Formula	Symmetry	Case	observed	Method	Remark	Result
Pd9MoTa2	P4/mmm	+3.6% (001) biaxial strain	-	r²SCAN	-	density of states within about 0.4 eV of the Fermi level 0.677 states/eV per atom; spin polarisation near the Fermi level 37.22 %; largest spin moment on one atom 2.646 μB
AlGa4BN6	R3	-	-	GGA-PBEsol	-	lowest optical phonon at the zone centre (negative if imaginary) 160.1 cm⁻¹; mean electronic relative permittivity 5.536; long-wavelength refractive index (mean over directions) 2.353; birefringence (extraordinary less ordinary index) 0.066
WVS4	Cm	-	-	PET-OMat-S (machine-learned potential)	doubtful: it includes the strain energy of another functional's geometry	energy of formation -0.84 eV per atom
Ga3B4N4P3	R3m	-	-	vdW-DF-cx	-	density of states within about 0.4 eV of the Fermi level 0.099 states/eV per atom
SnVO4	I41md	↑↑ spin arrangement	-	PBEsol+U	-	largest spin moment on one atom 0.996 μB
Ba5Sr3Ca2Zn2	Imm2	-	-	PET-OMat-S (machine-learned potential)	-	volume 47.9 Å³ per atom
HfZnCuLiS4	P222	uniaxial [010] strain of -1%	-	HSE	-	longest distance from Li to its first shell of neighbours 2.396 Å; mean transverse strain 0.348 %
Y5PAs4	Immm	+0.8% biaxial strain in the (001) plane	-	r²SCAN	-	volume 24.6 Å³ per atom
ScAgS2O8	C2/m	-	-	r²SCAN0	-	computed smallest direct gap 6.298 eV; median energy of the optical transitions 14.30 eV
PbAg2SiO4	I-4	external pressure of 12 GPa	-	HSE	-	lattice constant a 5.993 Å; lattice constant c 5.836 Å; density 8.161 g/cm³; mean distance to the nearest neighbour 1.896 Å; shortest distance from Pb to its first shell of neighbours 2.382 Å; longest distance from Pb to its first shell of neighbours 2.382 Å
ordered NaBr0.5I0.5	-	free-standing 2D crystal, lattice fixed to that of Ag2BrI	-	PBEsol+D3(BJ)+U	doubtful	electron affinity 2.93 eV
Ga4Hf5	P63/mcm	-	-	vdW-DF3-opt2	-	energy of formation -0.46 eV per atom
ordered BaMg2Zn0.5Cd0.5Ni	P4mm	-	-	r²SCAN	-	energy of formation -0.05 eV per atom
D022 Al3Nb	-	+1% (110) biaxial strain	-	PET-OMAD-S (machine-learned potential)	-	energy relative to the unstrained cell 2.653 meV/atom; mean in-plane stress, positive in tension 2.615 GPa
PbZn2Pd8	C2/m	-	-	GGA-PBEsol	-	volume 15.0 Å³ per atom
Ti3PtS6Se2	P3m1	-	-	HSE06+D3(BJ)	doubtful: it includes the strain energy of another functional's geometry	energy of formation -1.21 eV per atom
Co2RuSi4	R-3m	-	-	GFN1-xTB (tight binding)	without LO-TO splitting	top optical phonon 409 cm⁻¹
CdPbS2	I-42d	lattice fixed to that of PbZnS2	-	r²SCANh	-	computed smallest direct gap 2.365 eV
PtU2C2	I4/mmm	-	-	GGA-PBEsol	-	lowest optical phonon at the zone centre (negative if imaginary) 98.34 cm⁻¹
PtSrP6	C2/m	-	-	GGA-PBEsol	-	shear modulus (Hill average) 27.37 GPa; Young's modulus (Hill average) 69.50 GPa; Poisson's ratio (Hill average) 0.270; longitudinal speed of sound in a polycrystal 4.311 km/s; transverse speed of sound in a polycrystal 2.421 km/s; elastic Debye temperature 291.5 K
PtFr2F6	Fm-3m	-	-	mBJ	doubtful	mean electron mass 8.89 electron masses
In2Pd2AgAu	P3m1	+1% (0001) biaxial strain	-	r²SCAN	-	lattice constant a 4.649 Å; lattice constant c 5.685 Å; density 11.66 g/cm³; mean distance to the nearest neighbour 2.806 Å; shortest distance from Pd to its first shell of neighbours 2.780 Å; longest distance from Pd to its first shell of neighbours 3.393 Å
MgZnSe2	Aem2	-	-	HSE	-	computed band gap 2.96 eV
Co3V	P63/mmc	+3% (0001) biaxial strain	-	PET-OMat-S (machine-learned potential)	-	energy relative to the unstrained cell 26.61 meV/atom; mean in-plane stress, positive in tension 12.13 GPa
C4F6	R-3m	external pressure of 1.5 GPa	-	rVV10	doubtful	mean electron mass 4.46 electron masses
MnCo2Ge	Fm-3m	-0.8% biaxial strain in the (001) plane	unstrained MnCo2Ge (Fm-3m): ordered moment = 3.25 μB (for Mn, XMCD)	TASK	-	density of states within about 0.2 eV of the Fermi level 0.422 states/eV per atom; mean Fermi velocity 4.734 10⁵ m/s; spin polarisation near the Fermi level 10.65 %; largest spin moment on one atom 3.503 μB
PtPd5La2Si	Cm	-	-	vdW-DF-cx	doubtful: it includes the strain energy of another functional's geometry	energy of formation -0.90 eV per atom
ReSnSe4	C2/m	-	-	r²SCAN+rVV10	-	net moment 0.41 μB per atom
NiCo2Fe5	Cmm2	-	-	PET-OMat-S (machine-learned potential)	-	energy of formation 0.01 eV per atom
BaPbTi2O6	Amm2	at 20 GPa	-	PET-MAD-S 1.6 (machine-learned potential)	-	volume 11.3 Å³ per atom
Ag2NiCo	P-6m2	-	-	SOGGA	-	volume 13.5 Å³ per atom
InB5N4P2	P-6m2	-	-	r²SCAN+rVV10	-	density 2.851 g/cm³; mean distance to the nearest neighbour 1.753 Å; lattice constant a 3.037 Å; lattice constant c 20.92 Å; mean distance from the In site to its 3 nearest neighbours 1.753 Å